Calculated properties

Compound  Space group  Theory  Maximum percentage of non-O, non-H atoms lost to dissolution or gas evolution at pH 14 from 0.6 to 1.5 V [%]  Pilling–Bedworth ratio for the O-containing solids formed at the material's least stable point from 0.6 to 1.5 V at pH 14  Worst-case Pourbaix instability (pH = 14, E = 0.6 to 1.5 V) [eV per atom]
orthorhombic LiMn₂O₄  No. 74  a Pourbaix diagram (r2SCAN+U, with tabulated energies of ions and oxides)  100  0.00  0.25